Calculated properties

NaAlSi in P-6m2 was studied in DFT (r2SCAN), where its cell volume per atom equals 23.9 Å³ per atom. In the lab, NaAlSi (P4/nmm) shows a volume of 21.03 Å³/atom (diffraction).
Within optPBE-vdW, Ba2AuO2I in R-3m is found to have a cell volume per atom of 29.3 Å³ per atom.
SiP in R-3m, No. 166 was studied in SevenNet-l3i5+D3(BJ) (machine-learned potential), where its cell volume per atom equals 20.0 Å³ per atom. In the lab, SiP (Cmc21) shows a volume of 20.64 Å³/atom (293 K, diffraction).
Within DFT-PBEsol, YIr2Zn in R3m, No. 160 is found to have a cell volume per atom of 18.6 Å³ per atom.
Co3Cu in P4/mmm was studied in hybrid DFT (HSE06), where its cell volume per atom equals 11.7 Å³ per atom.
Within PBE0-1/3, Cd5S2Te3 in Imm2, No. 44 is found to have a cell volume per atom of 30.7 Å³ per atom.
Within hybrid DFT (HSE06), Sn2Ge9Pb in P3m1 is found to have a cell volume per atom of 26.3 Å³ per atom.
TiTaV2Ge2 in P4mm, No. 99 was studied in PET-OMAD-S (machine-learned potential), where its cell volume per atom equals 14.8 Å³ per atom.
CdP4 in P21/c, No. 14 was studied in DFT-PBEsol, where its cell volume per atom equals 20.1 Å³ per atom. As measured, CdP4 (P21/c) has a volume of 20.67 Å³/atom (diffraction).
wurtzite BP in P63mc was studied in DFT (LDA), where its cell volume per atom equals 11.3 Å³ per atom. In experiments on BP (F-43m), the volume is 11.77 Å³/atom (diffraction).
Within DFT-PBEsol, ScGaN2 in R3m, No. 160 is found to have a cell volume per atom of 12.8 Å³ per atom.
NiSi in P4/nmm was studied in DFT-PBEsol, where its cell volume per atom equals 11.3 Å³ per atom. Experimentally, NiSi (Pnma) has a volume of 12.15 Å³/atom (diffraction).
Within r2SCAN+D3(BJ), Ba2SnO4 in Pbam is found to have a cell volume per atom of 16.7 Å³ per atom. As measured, Ba2SnO4 (I4/mmm) has a volume of 16.17 Å³/atom (diffraction).
Within DFT (r2SCAN), CsCl-type YIr is found to have a cell volume per atom of 19.9 Å³ per atom. Measurements on it find a volume of 19.65 Å³/atom (diffraction).
Cd3HgS2Se2 in R3m, No. 160 was studied in hybrid DFT (HSE06), where its cell volume per atom equals 27.3 Å³ per atom.
TiPtHg in P4/nmm, No. 129 was studied in r2SCAN+SOC, where its cell volume per atom equals 17.6 Å³ per atom.
Within DFT (LDA), HfGe2 in P6222, No. 180 is found to have a cell volume per atom of 16.8 Å³ per atom. Experimentally, HfGe2 (Cmcm) has a volume of 18.03 Å³/atom (diffraction).
Within DFT (r2SCAN), Mg3ZnO4 in Pmmm, No. 47 (+2.4% biaxial strain in the (001) plane) is found to have a cell volume per atom of 9.7 Å³ per atom.
Within PET-MAD-S 1.6 (machine-learned potential), Au6AgPd in Cmmm, No. 65 is found to have a cell volume per atom of 17.4 Å³ per atom.
CsNbF6 in R-3m, No. 166 was studied in PET-MAD-S 1.6 (machine-learned potential), where its cell volume per atom equals 19.0 Å³ per atom. In the lab, CsNbF6 (R-3) shows a volume of 18.22 Å³/atom (diffraction).
Within DFT-PBEsol, Mg2Cd2S3Se in P3m1, No. 156 is found to have a cell volume per atom of 24.5 Å³ per atom.
SnSi7 in Cm, No. 8 was studied in DFT (r2SCAN), where its cell volume per atom equals 21.7 Å³ per atom.
PdAl5 in I4/mcm was studied in hybrid DFT (HSE06), where its cell volume per atom equals 16.8 Å³ per atom.
Within DFT (r2SCAN), Hf3ScTa4Ga4 in I4mm, No. 107 is found to have a cell volume per atom of 18.7 Å³ per atom.